Experiment gives unstrained Ni3Sn (P63/mmc) a volume of 12.89 Å³/atom (diffraction). PET-OMAD-S (machine-learned potential) predicts that hexagonal Ni3Sn (biaxial ε∥ = +1.6%, (0001) plane) has a cell volume per atom of 12.7 Å3/atom.

GW (G0W0@PBEsol) predicts that BaBi2Na4 (R-3m) has a calculated bandgap energy of 0.63 eV.

r²SCAN+rVV10 gives PdTi5 (Cmmm) a cell volume per atom of 16.3 Å3/atom.

TM gives CrSe2 (Pa-3) (fixed CrS2 cell) a D(E) averaged from about 0.4 eV below to about 0.4 eV above EF of 0.332 states/eV per atom, a spin polarization near the Fermi level of -82.86 % and a largest local magnetic moment (spin contribution) of 2.256 μB.

DFT-PBEsol gives BGa3N4 (P-43m) a cell volume per atom of 9.8 Å3/atom.

DFT (r2SCAN) predicts that ordered Zr0.75Ti0.25Si (Cm) has a crystal density of 5.302 g cm⁻³, a mean NN distance of 2.558 Å, an a of 7.440 Å, a unit-cell parameter b of 7.448 Å, a cell length c of 5.246 Å and a lattice parameter β (conventional cell) of 110.8 °.

hybrid DFT (HSE06) predicts that Hg2SeTe2Zn (Imm2) (pressure: 3 GPa) has a calculated direct band gap of 0.498 eV.

OFR2 predicts that Mg3S2Te2Zn (Pmm2) has a formation enthalpy of -1.04 eV atom⁻¹.

hybrid DFT (HSE06) gives S4SiSr2 (Ama2) a lowest zone-centre optic mode frequency (negative when imaginary) of 33.20 1/cm.

DFT (r2SCAN) predicts that Ga5InP5Sb (P3m1) (biaxial ε∥ = +1.2%, (0001) plane) (remark: without LO-TO splitting) has a maximum zone-center phonon frequency (no LO-TO splitting) of 372 1/cm.

TM gives CaF6HgSr (Imm2) a calculated bandgap energy of 3.14 eV.

DFT-PBEsol gives Nb4W (I4/m) (remark: without LO-TO splitting) a maximum zone-center phonon frequency (no LO-TO splitting) of 226 1/cm.

DFT (r2SCAN) predicts that Ag4GeSiTe6 (Cm) has a highest Γ-point phonon frequency of the simulation cell of 354.5 1/cm and an enthalpy of mixing ΔH_mix from the Imm2 end members Ag2GeTe3 and Ag2SiTe3 of -1.279 meV per atom.

hybrid DFT (HSE06) gives Na2SbSe4Tl (I-42m) a calculated direct band gap of 2.625 eV.

PBEsol+DMFT gives HfN4Ru3 (Pm-3m) a calculated bandgap energy of 0.00 eV.

optB88-vdW predicts that CsF4TlZn (I4mm) has a calculated direct band gap of 4.523 eV.

DFT (r2SCAN) predicts that Pd2ReTi3 (P4/mmm) has a formation enthalpy of -0.55 eV atom⁻¹.

HISS gives AlNi2 (Cmc21) (remark: without LO-TO splitting) a maximum zone-center phonon frequency (no LO-TO splitting) of 357 1/cm.

DFT (r2SCAN) gives ScZrP2 (P4/mmm) a ρλ figure of merit for basal-plane transport of 14.59 10⁻¹⁶ Ω m² and a ρ × λ parallel to the c axis of 13.17 10⁻¹⁶ Ω m².

hybrid DFT (HSE06) predicts that AlB2-type B2Zr (+4.5% shear, axes [11-20] and [1-100]) has a lowest zone-centre optic mode frequency (negative when imaginary) of 449.9 1/cm.

DFT-PBEsol predicts that AlBiHNa (P63mc) has a lowest zone-centre optic mode frequency (negative when imaginary) of 31.82 1/cm.

OFR2 gives Ag2CsRbSe2 (P4mm) (fixed CsRbNa2Se2 cell) a calculated direct band gap of 0.820 eV.

SevenNet-l3i5 (machine-learned potential) gives MgS3SeZn3 (R3m) a cell volume per atom of 21.8 Å3/atom.

DFT (r2SCAN) predicts that CdSeTe3Zn3 (Amm2) (biaxial ε∥ = +0.5%, (010) plane) has a lowest zone-centre optic mode frequency (negative when imaginary) of 39.66 1/cm, an average high-frequency dielectric constant of 7.515 and a direction-averaged n(0) of 2.741.